Nb2O2F3 (C2/c): calculated and measured properties

### Volume
| source | value | notes |
|---|---|---|
| measured | 12.79 Å³/atom | 296 K, diffraction |
| PET-MAD-S 1.6 (machine-learned potential) | 12.88 Å³/atom | calculated |
| r2SCAN meta-GGA | 12.91 Å³/atom | calculated |
| DFT (PBEsol) | 12.79 Å³/atom | calculated |
| r2SCAN+rVV10 | 12.73 Å³/atom | calculated |
| DFT (PBE) | 13.15 Å³/atom | calculated |
| SevenNet-0 (machine-learned potential) | 13.69 Å³/atom | calculated |

### Highest zone-center phonon (calculated without LO-TO splitting)
| source | value | notes |
|---|---|---|
| measured | 786 cm⁻¹ | single crystal, 90 K, Raman scattering |
| r2SCAN meta-GGA | 749 cm⁻¹ | calculated |